Crystal, Symmetry, Case, Functional, Remark, Result, experimental value
trigonal MoN₄TaW₂, "P3m1, trigonal", +1.2% (0001) biaxial strain, GGA-PBEsol, -, cell parameter a 3.004 angstrom; c 12.35 angstrom; density 12.05 g/cm3; ⟨dNN⟩ 1.970 angstrom; shortest W–neighbor distance in the first coordination shell 1.952 angstrom; longest W bond length in the first coordination shell 2.087 angstrom, -
S₃SeW₂, -, "free-standing 2D crystal, +1% uniaxial strain along the shortest lattice vector", HSE06, -, "computed direct gap Eg,dir 2.244 eV", -
demicheleite-(I) (BiSI), Pnma, -4.5% uniaxial strain along [100], r2SCAN+D3(BJ), -, cell parameter a 8.217 angstrom; lattice parameter b 4.189 angstrom; c 10.64 angstrom; density 6.674 g/cm3; ⟨dNN⟩ 2.806 angstrom; shortest S–neighbor distance in the first coordination shell 2.596 angstrom, "BiSI (Pnma): a = 8.513, b = 4.176, c = 10.262 Å (powder X-ray diffraction, on the paper's own axes); unstrained BiSI (Pnma): density 6.87 g/cm³ (298 K, X-ray)"
rhombohedral GaIn₃Li₄Se₈, "R3m, rhombohedral", +0.5% (0001) biaxial strain, GGA-PBE, -, strain energy per atom 0.236 meV atom⁻¹; mean biaxial stress (tension positive) 0.372 GPa, -
ZnGe2O5, Cmcm, -, SevenNet-l3i5 (machine-learned potential), -, volume 11.2 Å³ per atom, -
Hf3ZrO8, Pmm2, at 2 GPa, GGA-PBEsol, -, lowest zone-centre optic mode frequency (negative when imaginary) 82.32 1/cm, -
Pb2OF2, C2/m, -, r2SCAN+rVV10, -, CBM effective mass 0.59 m₀, -
tetragonal AlCu₂GaS₄, "I-4, tetragonal", -3% (001) biaxial strain, r2SCAN+D4, without LO-TO splitting, highest phonon wavenumber at q = 0 (without LO–TO splitting) 465 1/cm, -
trigonal Ag₃Bi₂S₆Sb, "P-3m1, trigonal", -, SevenNet-l3i5 (machine-learned potential), -, lowest zone-centre optic mode frequency (negative when imaginary) -58.74 1/cm, -
rhombohedral C₃Si, "R3m, rhombohedral", -, PET-MAD-S 1.6 (machine-learned potential), -, volume 8.0 Å³ per atom, -
tetragonal CoFe₅NiPt, "P4/mmm, tetragonal", "ε_[010] = -0.8%, uniaxial", GGA-PBEsol, -, c 7.257 angstrom; density 10.50 g/cm3; ⟨dNN⟩ 2.479 angstrom; shortest Pt–neighbor distance in the first coordination shell 2.540 angstrom; longest Pt bond length in the first coordination shell 2.646 angstrom; average strain perpendicular to the loading direction 0.370 %, -
orthorhombic AlAsGaN, "Pmm2, orthorhombic", -, WC, -, computed VBM–CBM gap 0.00 eV, -